Calculated properties

r2SCAN meta-GGA run on Ga3Ge2O14SbSr3 (space group P321) finished: ΔH_f = -2.38 eV atom⁻¹
HSE06 hybrid DFT run on AlScSe3 (space group Pnma) finished: calculated minimum vertical gap between the valence and conduction bands = 2.68 eV, calculated SOC-corrected band gap = 2.56 eV
r2SCAN meta-GGA run on F6GeTi (space group R3) finished: ρ = 3.08 g/cm³, E_compound − E_competing phases = 11 meV per atom, cohesion energy = 4.80 eV atom⁻¹
r2SCAN+rVV10 run on Bi2S2Te2Zn (space group R-3m) finished: atomic volume = 28.4 A^3/atom
r2SCAN+rVV10 run on Ge3Nb8SiTe16 (space group P-1) finished: calculated E_g = 0.07 eV
HSE06 hybrid DFT run on LiMgNaSiTe4 (space group P2_1/m) finished: calculated E_g = 1.26 eV
r2SCAN+U run on NiAs2O6 (space group P-31m) finished: maximum atomic magnetic moment μ_max = 1.75 Bohr magnetons, μ_0M_s = 0.00 T, FM stabilisation energy against the most favourable competing order = -6 meV per magnetic atom; vs measured: ordered moment 2.11 μB (for Ni, neutron powder diffraction)
r2SCAN meta-GGA run on AgCu2O4 (space group P21/c), (100) surface finished: E_surf = 0.65 J/m²
r2SCAN+rVV10 run on F3MgRb (space group Cmcm) finished: total magnetic moment per atom = 0.00 μ_B/atom
PET-MAD, by heating in classical dynamics run on Zn3Zr (space group P6_3/mmc), temperature: 1000 finished: lowest temperature at which the thermally averaged structure changes symmetry on heating in MD with a foundation-model potential = 406 K
r2SCAN meta-GGA run on ClF32K15N16O16 (space group P1) finished: ε_∞ (r2SCAN) = 2.27
r2SCAN meta-GGA run on CoPt (space group C2/m), (001) surface plane finished: E_vac − E_F = 5.13 eV
r2SCAN meta-GGA run on Ge2TaMoN5 (space group P-6m2), (0001) surface finished: E_surf = 0.05 J/m²
r2SCAN meta-GGA run on Hf3NSc (space group Pmn2_1) finished: atomic volume = 18.7 A^3/atom
DD-r2SCANH with spin-orbit coupling run on CdSe (space group Pa-3) finished: excess of the smallest direct bandgap over the fundamental bandgap at the DD-r2SCANH level = 0.00 eV
DFT (PBEsol) run on AsCsGeRh4Si (space group Pmmm) finished: compression modulus = 65 GPa
r2SCAN meta-GGA run on Mg38HgS39 (space group P4) finished: ΔH_f = -1.60 eV atom⁻¹
RPBE run on CuV (space group P4/nmm), (001) surface plane finished: ΔE_O (RPBE) = -0.86 eV, ΔE_ads(CO) at the RPBE level = -1.03 eV, energy of adsorption of O minus that of CO using the Hammer–Hansen–Nørskov revised PBE (RPBE) functional = 0.17 eV
r2SCAN+rVV10 run on AuCs2 (space group P6_3/mmc), (10-12) surface plane finished: E_vac − E_F = 1.87 eV
r2SCAN meta-GGA run on Tl5Ga11O24 (space group I4122), no spin finished: atomic volume = 11.5 A^3/atom
r2SCAN meta-GGA run on B9Mg2V4 (space group Cmcm) finished: ΔH_f = -0.53 eV atom⁻¹
r2SCAN+rVV10 run on Na4In3GaGe4Se16 (space group P-4) finished: atomic volume = 27.3 A^3/atom
HSE06 hybrid DFT run on CaGa2O4 (space group Pna2_1) finished: calculated minimum vertical gap between the valence and conduction bands = 4.87 eV
HSE06 hybrid DFT run on Mg3Cr2F12 (space group P21/c) finished: calculated E_g = 5.55 eV